DFT results

TiF (Fm-3m, no. 225), at 10 GPa; DFT (LDA); volume 10.4 Å3/atom
EuAg4In8 (Fmmm, no. 69); PBE+U; formation energy from the elements -0.14 eV/atom
stannite-type Cu2HgGeS4; DFT (r2SCAN); calculated energy gap 0.32 eV; vs observed: Cu2HgGeS4 (high-temperature orthorhombic, Pmn21): band gap 1.6 eV
m-HfO2; DFT-PBE; d_min(Hf–first shell) 2.052 Å; longest Hf bond length in the first coordination shell 2.271 Å
Ge2SbAsTe5 (P3m1, no. 156), -0.5% biaxial strain in the (0001) plane; PBE0@PBE (remark: doubtful: the step to a band edge, which was taken from another method's bands, may not hold here); calculated energy gap 0.86 eV
SnO (Pmn21), -2% uniaxial strain along [001]; revPBE+D3(BJ) (remark: doubtful: it relaxed to a cell whose proportions differ from the given one's by over 8%); volume 17.4 Å3/atom; vs observed: unstrained SnO (P4/nmm): volume 17.48 Å³/atom (diffraction)
Ni2PAsSe6 (Cm, no. 8); DFT (LDA); electronic DOS in a window of about ±0.2 eV centered on the Fermi energy 0.663 states/eV per atom
Fe7Pt8Ni (Cmmm, no. 65), -3% biaxial strain in the (001) plane; EAM (force field); volume 12.5 Å3/atom
TiTaC2 (R3m, no. 160), -2% biaxial strain in the (0001) plane; DFT-PBE; electronic DOS in a window of about ±0.2 eV centered on the Fermi energy 0.367 states/eV per atom; avg. Fermi velocity v_F 4.863 10⁵ m/s; ΔE vs. the undeformed cell 10.99 meV per atom; avg. in-plane stress (+ = tension) -6.526 GPa
TiNbMoAl (F-43m, no. 216); PET-OMat-S (machine-learned potential); lowest optical phonon frequency at Γ (imaginary shown as negative) 160.8 cm⁻¹
In2GaB2P5 (R3m, no. 160); DFT-PBEsol; volume 18.4 Å3/atom
rhombohedral BaTiO3; DFT-PBE (remark: without LO-TO splitting); highest Γ-point phonon frequency 539 cm⁻¹; vs observed: highest zone-centre phonon 522 cm⁻¹ (single crystal, Raman scattering)
TaW5CN5 (P3m1, no. 156); DFT (LDA) (remark: doubtful: it includes the strain energy of another functional's geometry); formation energy from the elements -0.27 eV/atom
WMoS3Se (P3m1, no. 156), -1.2% uniaxial strain along [0001]; PBE+D3(BJ); calculated energy gap 0.61 eV
cubic diamond (C), +3% biaxial strain in the (001) plane; hybrid DFT (HSE06); calculated minimum vertical band gap 6.205 eV; vs observed: unstrained C (diamond, Fd-3m): smallest direct gap 7.3 eV
SnSiC2 (P3m1, no. 156); MACE-MPA-0 (machine-learned potential); lowest optical phonon frequency at Γ (imaginary shown as negative) 30.75 cm⁻¹